DFT results

[DFT-HSE06] CsRbSn2O3 [R-3m]: calculated minimum direct band gap = 1.83 eV, calculated energy gap including spin-orbit interaction = 1.74 eV, crystal density = 4.70 g cm⁻³, energy above the lowest-energy combination of other phases = 9 meV/atom
[DFT-r2SCAN] WReO6 [#5]: calculated minimum direct band gap = 0.41 eV
[DFT-HSE06] CsRbF2 [Pnma]: calculated minimum direct band gap = 7.25 eV
[DFT-HSE06] CaO3 [#41]: calculated minimum direct band gap = 4.67 eV
[r2SCAN+rVV10] LaCdAsTe [P-3m1]: calculated minimum direct band gap = 0.59 eV
[DFT-HSE06] CuBe2BS4 [#31]: calculated minimum direct band gap = 3.86 eV
[DFT-HSE06] Rb5AgRh4I18 [P3m1]: calculated minimum direct band gap = 0.65 eV, calculated energy gap including spin-orbit interaction = 0.43 eV
[DFT-HSE06] Cs2HfO2(O2) [Cmcm]: calculated minimum direct band gap = 4.91 eV, calculated energy gap including spin-orbit interaction = 4.91 eV
[DFT-r2SCAN] cubic rubidium calcium trifluoride: calculated minimum direct band gap = 7.57 eV [measured: band gap = 10.8 eV (perovskite, impurity luminescence excitation spectrum)]
[r2SCAN+rVV10] HgF2·H2O [#14]: calculated minimum direct band gap = 1.76 eV
[DFT-HSE06] Ba2(SO4)2·H2O [#152]: calculated minimum direct band gap = 7.31 eV
[DFT-HSE06] Li3Zn4NbS8 [#3]: calculated minimum direct band gap = 2.89 eV
[DFT-HSE06] argentous oxide (Ag2O) [#72]: calculated minimum direct band gap = 1.23 eV, calculated energy gap including spin-orbit interaction = 0.91 eV [measured: Ag2O (Pn-3m): band gap = 1.2 eV]
[DFT-HSE06] CdZn2Be2S5 [#4]: calculated minimum direct band gap = 3.98 eV
[HSEsol] Hf2N2Te [#131]: calculated minimum direct band gap = 1.46 eV, calculated energy gap including spin-orbit interaction = 1.18 eV, crystal density = 9.09 g cm⁻³, energy above the lowest-energy combination of other phases = 35 meV/atom
[DFT-HSE06] LaSiCN [#24]: calculated minimum direct band gap = 1.48 eV, crystal density = 5.85 g cm⁻³, energy above the lowest-energy combination of other phases = 297 meV/atom
[r2SCAN+rVV10] RbW3O7F5 [#12]: calculated minimum direct band gap = 2.97 eV, calculated energy gap including spin-orbit interaction = 2.33 eV
[DFT-HSE06] WTeSe [#187]: calculated minimum direct band gap = 0.89 eV, calculated energy gap including spin-orbit interaction = 0.57 eV
[DFT-HSE06] Gd12Mg3Al10Si6O48 [#148]: calculated minimum direct band gap = 5.60 eV
[DFT-HSE06] ErAlO3 [Pnma] (remark: 4f levels left out): calculated minimum direct band gap = 7.80 eV, calculated energy gap including spin-orbit interaction = 7.70 eV
[DFT-HSE06] Sr3Pd2O5 [#71]: calculated minimum direct band gap = 1.54 eV
[DFT-HSE06] ScAlF6 [#225]: calculated minimum direct band gap = 9.22 eV
[DFT-HSE06] PbCdI4 [#62]: calculated minimum direct band gap = 3.11 eV
[DFT-HSE06] BaHgO2 [P63/mcm]: calculated minimum direct band gap = 3.79 eV, calculated energy gap including spin-orbit interaction = 3.70 eV, crystal density = 7.03 g cm⁻³, energy above the lowest-energy combination of other phases = 136 meV/atom
[DFT-HSE06] samarium digermanate (Sm2Ge2O7) [#227] (remark: 4f levels left out): calculated minimum direct band gap = 4.84 eV
[HSEsol] sodium digermanate (Na2Ge2O5) [#14]: calculated minimum direct band gap = 4.99 eV, calculated energy gap including spin-orbit interaction = 4.99 eV, crystal density = 3.58 g cm⁻³
[DFT-HSE06] Ti5O(AsO4)6 [#148]: calculated minimum direct band gap = 4.89 eV, calculated energy gap including spin-orbit interaction = 4.88 eV, crystal density = 3.12 g cm⁻³, energy above the lowest-energy combination of other phases = -4 meV/atom
[r2SCANh] TiSi2O6 [#15]: calculated minimum direct band gap = 4.91 eV, crystal density = 3.19 g cm⁻³, energy above the lowest-energy combination of other phases = 25 meV/atom
[DFT-HSE06] MgTi3V2Si2O16 [#12]: calculated minimum direct band gap = 3.77 eV
[DFT-HSE06] CsDyTe2 [#166] (remark: 4f levels left out): calculated minimum direct band gap = 2.79 eV, calculated energy gap including spin-orbit interaction = 1.68 eV
[DFT-HSE06] yttrium hafnate pyrochlore: calculated minimum direct band gap = 4.80 eV, calculated energy gap including spin-orbit interaction = 4.72 eV, crystal density = 7.53 g cm⁻³, energy above the lowest-energy combination of other phases = 38 meV/atom
[DFT-HSE06] beta-lutetium disilicate: calculated minimum direct band gap = 6.54 eV [measured: optical gap = 7.15 eV (10 K, exciton peak in synchrotron VUV luminescence excitation)]